With PBEsol, we obtain for the sodium tin phosphide NaSnP (P6$_3$mc) an average volume per atom of 25.1 Å3/atom.
In experiments on unstrained SrTiO3 (Pm-3m), the volume is 11.91 Å³/atom (diffraction). With PBE, we obtain for cubic strontium titanium trioxide (Pm$\bar{3}$m) (biaxially strained by +2% in the (001) plane) an average volume per atom of 12.6 Å3/atom.
When unstrained RuO2 (P42/mnm) is measured, the volume is 10.45 Å³/atom (diffraction). With PET-OMAD-S (machine-learned potential), we obtain for ruthenia (RuO$_2$) (P4$_2$/mnm) (biaxially strained by -3.6% in the (001) plane) an average volume per atom of 9.8 Å3/atom.
As measured, Cu2CoSnS4 (I-42m) has a volume of 19.63 Å³/atom (diffraction). Calculations on copper cobalt tin sulphide (Cu$_2$CoSnS$_4$) (Fmm2) with WC yield an average volume per atom of 19.0 Å3/atom.